| compound | symmetry | theory | V/N [Å^3/atom] | experiment |
|---|---|---|---|---|
| Co5NiCu | R3m | PET-OMat-S (machine-learned potential) | 11.0 | - |
| stannic oxide | Fd3̄m, cubic | LDA | 14.8 | SnO2 (P42/mnm): volume = 11.92 Å³/atom (diffraction) |